{"compound": "rhombohedral LuYHg₆", "space_group": "R3̄m", "method": "MACE-MPA-0 (machine-learned potential)", "compression modulus [GPa]": 57}
{"compound": "MgZn6O7", "space_group": "Imm2", "system": "+1% biaxial strain in the (001) plane", "method": "PBE+D3(BJ)", "calculated E_g^dir [eV]": 1.099}
{"compound": "tetragonal Rb₃NbO₈", "space_group": "I4̄2m", "method": "GGA-PBEsol", "lowest optical phonon frequency at Γ (imaginary shown as negative) [cm⁻¹]": 32.82, "average high-frequency dielectric constant": 2.836, "long-wavelength index of refraction (isotropic average)": 1.684, "Δn (n_e − n_o)": -0.010}
{"compound": "monoclinic CrTiCN", "space_group": "Cm", "system": "+2% biaxial strain in the (001) plane", "method": "MACE-MPA-0 (machine-learned potential)", "E(ε) − E(0) [meV per atom]": 8.362, "mean biaxial stress (tension positive) [GPa]": 7.615}
{"compound": "hexagonal WReS₂Te₂", "space_group": "P6̄m2", "method": "optB88-vdW", "lowest optical phonon frequency at Γ (imaginary shown as negative) [cm⁻¹]": 25.57}
{"compound": "rhombohedral Hf₂Zr₂CN₃", "space_group": "R3m", "system": "+1% uniaxial strain along [0001]", "method": "GGA-PBEsol", "avg. transverse strain ε_T [%]": -0.265}
{"compound": "trigonal Pr₂O₃", "space_group": "P3̄m1", "system": "+1.5% uniaxial strain along [1-100]", "method": "SevenNet-0 (machine-learned potential)", "mean atomic volume [Å³ per atom]": 16.2, "observed": "unstrained Pr2O3 (P321): volume = 15.40 Å³/atom (diffraction)"}
{"compound": "orthorhombic W₃Mo₄", "space_group": "Fmmm", "system": "+1.6% biaxial strain in the (001) plane", "method": "GGA-PBE", "longest W–neighbour distance in the first coordination sphere [Å]": 2.793, "strain perpendicular to the (001) plane [%]": -1.401}
{"compound": "Ba2CuB2O6", "space_group": "R-3m", "system": "at 12 GPa", "method": "GGA-PBE", "mean atomic volume [Å³ per atom]": 11.5, "observed": "Ba2CuB2O6 (Pnma) at ambient pressure: volume = 14.30 Å³/atom (diffraction)"}
{"compound": "tetragonal SiGe", "space_group": "I4̄m2", "system": "-0.8% biaxial strain in the (001) plane", "method": "GGA-PBEsol", "strain perpendicular to the (001) plane [%]": 0.623}
{"compound": "hexagonal CoB", "space_group": "P6₃/mmc", "method": "WC", "DOS near E_F (about ±0.2 eV) [states/eV per atom]": 0.195, "mean Fermi velocity ⟨v_F⟩ [10⁵ m/s]": 5.341}
{"compound": "Ba3Os2MnO9", "space_group": "P3m1", "method": "r²SCAN", "largest on-site spin moment [Bohr magnetons]": 4.430}